First-principles data

Calculations on α-AlH3 (under biaxial strain of -0.75% in the (10-10) plane) with GW (G0W0@PBE) yield a calculated smallest valence-to-conduction band gap at the same k-point of 4.842 eV. Experimentally, unstrained AlH3 (R-3c) has an optical gap of 3.72 eV (powder, UV-vis diffuse reflectance absorption edge).